Simulation summary

Task: estimate the vdW-DF result for hexagonal Co6Ge6Ti (P6/mmm) (under uniaxial strain of -1.5% in the [0001] direction).
Answer: V/N 13.8 Å³ per atom

Q: What does PET-OMat-S (machine-learned potential) give for cubic Bi2Mo2O7 (Fd-3m)?
A: The V/N is 13.6 Å³ per atom.

Task: estimate the SevenNet-l3i5+D3(BJ) (machine-learned potential) result for hexagonal ordered InSe0.5S0.5 (P-6m2).
Answer: V/N 28.1 Å³ per atom

Task: estimate the rMS-RPBEl result for hexagonal C2Fe4SeSn (P-6m2).
Answer: V/N 11.7 Å³ per atom

Q: What does DFT-PBEsol give for tetragonal BeMgP4Pb2 (I-4)?
A: The V/N is 23.2 Å³ per atom.

Task: estimate the PET-OMat-S (machine-learned potential) result for rhombohedral La3Pd2Pt7 (R-3m).
Answer: V/N 19.6 Å³ per atom

Q: What does DFT-HSE06 give for rock-salt SSn (under 3 GPa pressure)?
A: The V/N is 23.2 Å³ per atom.
In experiments on SSn (Fm-3m) at ambient pressure, the volume is 24.39 Å³/atom (diffraction).

Q: What does PET-MAD-S 1.6 (machine-learned potential) give for γ-O2Te (under uniaxial strain of -2% in the [001] direction)?
A: The V/N is 15.5 Å³ per atom.
As measured, unstrained O2Te (P212121) has a volume of 15.23 Å³/atom (diffraction).

Task: estimate the MACE-MPA-0+D3(BJ) (machine-learned potential) result for tetragonal ordered Hf0.25Zr0.75O2 (P-4m2).
Answer: V/N 11.4 Å³ per atom

Q: What does PBEsol+D3(BJ) give for MgZnSe2 (P-6m2) (+1% uniaxial strain along [0001])?
A: The V/N is 22.5 Å³ per atom.

Q: What does DFT-PBEsol give for cubic Cd3V (Pm-3m) (remark: not the ground state; doubtful: the cells may be in different spin or electronic states, so their differences needn't come from the stated change)?
A: The V/N is 18.5 Å³ per atom.

Q: What does DFT-r2SCAN give for hexagonal GeSe (P63/mmc) (under 1 GPa pressure)?
A: The V/N is 22.4 Å³ per atom.
Measurements on GeSe (Pnma) at ambient pressure find a volume of 22.91 Å³/atom (diffraction).

Q: What does N12 give for chalcopyrite As2CdGe (I-42d)?
A: The V/N is 25.0 Å³ per atom.

Q: What does PET-OMat-S (machine-learned potential) give for rhombohedral LaO3Y (R-3)?
A: The V/N is 16.2 Å³ per atom.

Q: What does DFT-HSE06 give for tetragonal LaPdSb2 (P4/nmm)?
A: The V/N is 25.7 Å³ per atom.

Task: estimate the DFT-r2SCAN result for orthorhombic Ge2Si2TaTi (F222).
Answer: V/N 15.0 Å³ per atom

Q: What does DFT-PBEsol give for cubic NNi8 (Fm-3m) (antiferromagnetic order between adjacent (111) planes)?
A: The V/N is 10.0 Å³ per atom.

Task: estimate the DFT-PBEsol result for rhombohedral As3Ga4In3N4 (R3m).
Answer: V/N 17.7 Å³ per atom

Q: What does DFT-r2SCAN give for orthorhombic Al2CuNi2Pt (Amm2)?
A: The V/N is 12.5 Å³ per atom.

Q: What does DFT-HSE06 give for Ba4Mo2SO7 (C2/m)?
A: The V/N is 16.6 Å³ per atom.

Task: estimate the vdW-DF-cx result for cubic Mn8O (Fm-3m) (remark: doubtful).
Answer: V/N 10.2 Å³ per atom

Task: estimate the HSE06+D3 result for monoclinic C8H8Br4 (P21/c) (under biaxial strain of +0.75% in the (001) plane).
Answer: V/N 14.0 Å³ per atom
Experimentally, unstrained C8H8Br4 (P21/c) has a volume of 13.40 Å³/atom (173 K, diffraction).

Q: What does DFT-PBEsol give for Cs2SiF6 (Fm-3m) (-2% biaxial strain in the (111) plane)?
A: The V/N is 18.9 Å³ per atom.
Experiment gives unstrained Cs2SiF6 (Fm-3m) a volume of 19.52 Å³/atom (diffraction).

Task: estimate the DFT-PBEsol result for tetragonal AuLa3N3 (P4/mmm).
Answer: V/N 17.9 Å³ per atom

Task: estimate the DFT-HSE06 result for tetragonal As2CsMg4Sb (P4/mmm) (under biaxial strain of -1% in the (100) plane).
Answer: V/N 28.5 Å³ per atom

Q: What does optPBE-vdW give for Y5As (R-3m)?
A: The V/N is 31.3 Å³ per atom.

Q: What does MACE-MPA-0 (machine-learned potential) give for cubic K3O4Sb (P-43n)?
A: The V/N is 21.7 Å³ per atom.

Q: What does WC give for Mg3TeSe2 (Immm)?
A: The V/N is 22.6 Å³ per atom.

Q: What does DFT-HSE06 give for delafossite AgInO2?
A: The V/N is 14.9 Å³ per atom.
Experimentally, it has a volume of 14.63 Å³/atom (diffraction).

Q: What does DFT-PBEsol give for tetragonal O2Zn (I41/amd)?
A: The V/N is 11.8 Å³ per atom.

Task: estimate the MACE-MPA-0 (machine-learned potential) result for orthorhombic Pb3S4Sn (Cmmm).
Answer: V/N 26.7 Å³ per atom

Q: What does r2SCAN+rVV10 give for TiRuBr6 (P-31m) (+0.5% biaxial strain in the (0001) plane)?
A: The V/N is 27.4 Å³ per atom.